First-principles data

Compound & Space group & Theory & Result & measured \\
\hline
ScCrV2O6 & P1 & r²SCAN+U & theoretical direct band gap 1.41 eV & - \\
GaO$_4$Ta & I4$_1$md & HSEsol & theoretical direct band gap 4.02 eV; theoretical energy gap including spin-orbit interaction 4.01 eV; density 8.20 g/cm3; formation energy ΔE$_{cp}$ relative to the most competing phases 41 meV/atom & GaO4Ta (P2/c): band gap 4.61 eV (powder, diffuse reflectance) \\